{"compound": "hexagonal LuGaO3", "space_group": "P6_3/mmc, no. 194", "method": "HSE06@PBE", "calculated minimum vertical band gap [eV]": 4.546}
{"compound": "rhombohedral As", "system": "+1% uniaxial strain parallel to [1-100]", "method": "LDA", "volume [Å^3/atom]": 21, "experiment": "unstrained As (R-3m): volume = 21.53 Å³/atom (diffraction)"}
{"compound": "Ir3Si2", "space_group": "P-3m1", "system": "+2% biaxial strain in the (0001) plane, other dimensions held", "method": "r2SCAN", "average nearest-neighbour interatomic distance [angstrom]": 2.455, "shortest Si nearest-neighbour distance [angstrom]": 2.425, "longest Si–X distance (X = first-shell neighbor) [angstrom]": 2.726}
{"compound": "tetragonal Pb2RuTaO6", "space_group": "P4/mmm, no. 123", "system": "-1% (110) biaxial strain", "method": "r2SCAN", "net spin moment [Bohr magnetons per atom]": 0.1}
{"compound": "KVSe2O8", "space_group": "C2/m", "method": "r2SCAN", "density [g/cm3]": 3.473, "average nearest-neighbour interatomic distance [angstrom]": 1.777, "cell parameter a [angstrom]": 8.437, "b-axis lattice constant [angstrom]": 5.421, "c-axis length [angstrom]": 7.886, "angle β between the conventional lattice vectors a and c [deg]": 94.56}
{"compound": "monoclinic ordered Mg0.8Zn0.2Se0.4Te0.6", "space_group": "Cm, no. 8", "method": "PET-MAD-S 1.6 (machine-learned potential)", "volume [Å^3/atom]": 30}
{"compound": "monoclinic In2AlP2As", "space_group": "Cm, no. 8", "method": "r2SCAN", "bulk modulus B [GPa]": 71}
{"compound": "tetragonal Au2In4Sn", "space_group": "I4mm, no. 107", "system": "ε = -3.6% along [001], all other strain components zero", "method": "r2SCAN", "D(E) averaged from about 0.2 eV below to about 0.2 eV above EF [states/eV per atom]": 0.411, "strain energy Es [meV per atom]": 8.198, "uniaxial stress (+ tensile, − compressive) [GPa]": -3.186}
{"compound": "tetragonal ZrNi2Cu", "space_group": "I4/mmm, no. 139", "method": "PBEsol", "volume [Å^3/atom]": 13}
{"compound": "cubic TiCu3", "space_group": "Pm-3m, no. 221", "method": "r2SCAN", "bulk modulus B [GPa]": 139}
{"compound": "trigonal Ge4Si7C", "space_group": "P3m1, no. 156", "system": "+1.5% (0001) biaxial strain", "method": "r2SCAN", "strain energy Es [meV per atom]": 5.685, "mean in-plane stress σ∥ (positive = tensile) [GPa]": 3.066}
{"compound": "hexagonal TiSe2", "space_group": "P6_3mc, no. 186", "system": "under 4 GPa", "method": "r²SCAN+D3(BJ)", "volume [Å^3/atom]": 20, "experiment": "TiSe2 (P-3m1) at ambient pressure: volume = 21.80 Å³/atom (diffraction)"}
{"compound": "rhombohedral TiW2Mo4Al", "space_group": "R-3m, no. 166", "system": "R-3m chemical order, 50% hetero-pairs", "method": "r2SCAN", "volume [Å^3/atom]": 16}
{"compound": "monoclinic C6H9N3S2", "space_group": "P2_1, no. 4", "system": "+3% (001) biaxial strain", "method": "rVV10", "longest C–X distance (X = first-shell neighbor) [angstrom]": 1.695, "relative change in the (001) interplanar spacing [%]": -0.332}
{"compound": "PbMn2F6", "space_group": "P-31m", "system": "spins alternating (11-20) planes", "method": "PBEsol0", "net spin moment [Bohr magnetons per atom]": 0.0}
{"compound": "NpCuSbO", "space_group": "P4/nmm", "method": "PBEsol+SOC", "D(E) averaged from about 0.2 eV below to about 0.2 eV above EF [states/eV per atom]": 1.448, "largest on-site spin moment [Bohr magnetons]": 2.996, "maximum absolute local orbital moment [Bohr magnetons]": 2.282}
{"compound": "orthorhombic BaAg2MnSe4", "space_group": "I222, no. 23", "method": "PBEsol", "D(E) averaged from about 0.2 eV below to about 0.2 eV above EF [states/eV per atom]": 0.357, "degree of spin polarisation around EF [%]": 76.99, "largest on-site spin moment [Bohr magnetons]": 3.115}
{"compound": "orthorhombic PbGe11", "space_group": "C222, no. 21", "method": "r2SCAN", "D(E) averaged from about 0.4 eV below to about 0.4 eV above EF [states/eV per atom]": 0.037}
{"compound": "trigonal WHfSi3C5", "space_group": "P3m1, no. 156", "method": "PBEsol", "volume [Å^3/atom]": 12}
{"compound": "C10H12As2", "space_group": "P-1", "method": "r²SCAN+rVV10", "remark": "doubtful", "average electron effective mass [m0]": 3.19}
{"compound": "monoclinic Ag2HgSiSe3Te", "space_group": "Cm, no. 8", "system": "-1.5% (010) biaxial strain", "method": "HSE06", "calculated minimum vertical band gap [eV]": 0.940, "strain energy Es [meV per atom]": 3.065, "mean in-plane stress σ∥ (positive = tensile) [GPa]": -1.163}
{"compound": "Co3Ag3Cu", "space_group": "Cm", "method": "PBEsol", "D(E) averaged from about 0.2 eV below to about 0.2 eV above EF [states/eV per atom]": 0.968, "degree of spin polarisation around EF [%]": -68.93, "largest on-site spin moment [Bohr magnetons]": 1.811}
{"compound": "monoclinic ZrMo2O8", "space_group": "C2/m, no. 12", "system": "+1.6% uniaxial strain parallel to [001]", "method": "r²SCAN+D3(BJ)", "hole effective mass mh* harmonically averaged over directions [m0]": 2.281, "strain energy Es [meV per atom]": -0.025, "uniaxial stress (+ tensile, − compressive) [GPa]": 0.256}
{"compound": "hexagonal KCdCO3F", "space_group": "P-6m2, no. 187", "method": "SCAN", "volume [Å^3/atom]": 14, "experiment": "volume = 14.44 Å³/atom (293 K, diffraction)"}